With HSEsol, we obtain for InZnTi2 (space group P4/mmm) a C13 of 99.85 GPa, a C33 of 165.6 GPa, a C44 of 107.7 GPa, a Poisson's ratio (Voigt–Reuss–Hill average) of 0.277, a speed of sound (longitudinal, polycrystalline) of 5.429 km/s and a transverse wave speed cT in a polycrystalline solid of 3.015 km/s.
Calculations on GaAlZn3CdNa2S8 (space group P1) with LDA yield a volume of 21.1 A^3/atom.
With r²SCAN, we obtain for Al5GaP6 (space group P-4m2) (at 1 GPa) a volume of 20.2 A^3/atom.
Calculations on CaBiO2I (space group Cmcm) with PBEsol yield a Voigt–Reuss–Hill shear modulus of 21.82 GPa, a VRH-averaged elastic modulus E of 56.42 GPa, a Poisson's ratio (Voigt–Reuss–Hill average) of 0.293, a speed of sound (longitudinal, polycrystalline) of 3.398 km/s, a transverse wave speed cT in a polycrystalline solid of 1.840 km/s and an elastic Debye temperature θD of 221.5 K.
Calculations on CdAl2Se4 (space group P-42m) (on the lattice of CuAl2Se4) with HSE06 yield a computed energy gap of 3.02 eV. As measured, unstrained CdAl2Se4 (I-4) has a band gap of 3.08 eV (13 K, optical energy gap).
Calculations on FeLiI4 (space group I-4) with PBEsol (remark: not the ground state) yield an average electron effective mass of 2.31 m0.
Calculations on MnCaS2O8 (space group C2/m) with PBEsol+DMFT yield a long-time d-shell moment in the paramagnet (maximum over sites) of 4.871 Bohr magnetons and a largest instantaneous d-shell moment m_inst of 4.884 Bohr magnetons.
Calculations on iron digermanide (space group I4/mcm) (-2.4% uniaxial strain along [001]) with LDA yield a volume of 13.2 A^3/atom.